Computed values

compound & symmetry & system & measured & method & remark & volume per atom [Å^3/atom] \\
\hline
BaVO3 & Cmmm & - & - & r2SCAN meta-GGA & - & 12.1 \\
Mo5Ru3Ni2 & Cm & at 10 GPa & - & r2SCAN meta-GGA & - & 13.5 \\
Cd2MgSSe2 & P-3m1 & - & - & DFT-LDA & - & 20.0 \\
MoAu5 & Cmmm & - & - & r2SCAN meta-GGA & not the ground state & 17.6 \\
CsFeF$_6$ & R-3m, No. 166 & - & - & DFT (PBEsol) & - & 17.0 \\
CdS & Cmcm, No. 63 & - & CdS (F-43m): volume = 24.81 Å³/atom (diffraction) & rVV10 & - & 22.6 \\
LaLuAl$_2$O$_6$ & P4/mmm, No. 123 & - & - & OFR2 & - & 10.2 \\
Ag2CuAl4 & R3m & -2% biaxial strain in the (0001) plane & - & r2SCAN meta-GGA & - & 15.2 \\
V2GaC & P63/mmc & - & - & HSE12 & - & 11.5 \\
EuCo$_4$P$_3$ & P4/mmm, No. 123 & - & - & r2SCAN meta-GGA & - & 13.7 \\
Fe$_4$CoNi$_3$B$_4$ & Amm2, No. 38 & - & - & PET-OMat-S (machine-learned potential) & - & 8.9 \\
Co$_2$BO$_3$F & R-3c, No. 167 & - & - & DFT (PBEsol) & not the ground state & 15.6 \\
N & C222$_1$, No. 20 & at 0.5 GPa & - & HSE06+D3 & - & 19.4 \\
Ca$_2$Ga$_2$O$_5$ & Ima2, No. 46 & -2% biaxial strain in the (001) plane & - & r2SCAN meta-GGA & - & 11.9 \\
Ag$_3$Ga$_2$FeSeS$_5$ & P1, No. 1 & - & - & r2SCAN meta-GGA & - & 21.9 \\
Sr4In2P & I41/amd & - & - & MACE-MPA-0 (machine-learned potential) & - & 37.8 \\
Ca$_2$ZrO$_4$ & I4/mmm, No. 139 & - & - & MS1 & - & 14.6 \\
KInS2 & Pna21 & +1% biaxial strain in the (100) plane & unstrained KInS2 (C2/c): volume = 27.91 Å³/atom (diffraction) & r2SCAN meta-GGA & - & 28.9 \\
Xe & Im-3m, No. 229 & at 1.5 GPa & - & PET-OMAD-S+D3(BJ) (machine-learned potential) & - & 44.7 \\
Ti$_3$Pd$_5$ & P4/mmm, No. 123 & -1.2% uniaxial strain along [100] & - & HSE06 hybrid DFT & - & 15.3 \\
Y$_2$ScZn$_6$Al$_6$ & Fmmm, No. 69 & -2.4% uniaxial strain along [001] & - & PET-OMat-S (machine-learned potential) & - & 18.0 \\
C12H16Cl2AuN4O2 & P-1 & at 8 GPa & - & r2SCAN+D4 & - & 7.8 \\
MgZnSSe & R3m & - & - & DFT (PBEsol) & - & 22.5 \\
LaPtPdIn$_2$ & P4/nmm, No. 129 & - & - & PET-OMat-S (machine-learned potential) & - & 23.1 \\